Crystal; Space group; Functional; Volume per atom [Å³ per atom]; observed
CrPdP; P-62m; SevenNet-0 (machine-learned potential); 14; -
Al3BN2P2; P3m1; DFT-r2SCAN; 13; -
HfRuGa; P-62m; DFT-PBEsol; 16; -
Ba4Hg2AsP3; P1; DFT-PBEsol; 30; -
Y2ZnAl; P4/mmm; SevenNet-l3i5 (machine-learned potential); 23; -
B1 TaC; -; DFT-r2SCAN; 11; volume 11.04 Å³/atom (diffraction)
Sn3SiO8; P3m1; DFT-r2SCAN; 25; -
Mg2Hf2Zn3Cd; Fmmm; GAM; 19; -